Simulation summary

1. Ca3Zn2Ga [P4/mmm, No. 123], -0.5% biaxial strain in the (100) plane: DFT (PBEsol) volume per atom 23 Å³/atom
2. La2GaNiO6 [R-3, No. 148]: hybrid DFT (HSE06) volume per atom 12 Å³/atom
3. HfIrSn [F-43m, No. 216]: HISS+SOC volume per atom 21 Å³/atom
4. Ti2Pt2S3Se5 [Pm, No. 6], +1.5% uniaxial strain along [001]: rVV10 volume per atom 22 Å³/atom
5. Co2P2SeS [P21]: PET-OMat-S (machine-learned potential) volume per atom 14 Å³/atom
6. LaYSe3 [Pnma]: DFT (r2SCAN) volume per atom 29 Å³/atom
7. AlB2As3 [I-4m2]: DFT-LDA volume per atom 16 Å³/atom
8. CaLa2PtAl3Ge2 [Amm2, No. 38]: rev-vdW-DF2 volume per atom 22 Å³/atom
9. BaSi2 [P6/mmm, No. 191], +0.5% uniaxial strain along [11-20]: AM05 volume per atom 24 Å³/atom; vs measured: unstrained BaSi2 (P6/mmm): volume 26.87 Å³/atom (diffraction)
10. ordered SrS0.5Se0.5 [R-3m, No. 166]: DFT (r2SCAN) volume per atom 29 Å³/atom
11. RuAl5 [P-3m1, No. 164]: DFT-LDA volume per atom 15 Å³/atom
12. Ca2Au3Ga [Pmm2]: DFT (PBEsol) volume per atom 22 Å³/atom
13. Rh3PdGa2 [P-3m1, No. 164]: DFT (PBEsol) volume per atom 14 Å³/atom
14. ScGeTe [P4/nmm, No. 129]: DFT (PBEsol) volume per atom 21 Å³/atom
15. Sc2HfZn6 [P6/mmm]: MACE-MPA-0 (machine-learned potential) volume per atom 17 Å³/atom
16. powellite (CaMoO4), -1% uniaxial strain along [001]: DFT (PBEsol) volume per atom 13 Å³/atom; vs measured: unstrained CaMoO4 (I41/a): volume 12.98 Å³/atom (diffraction)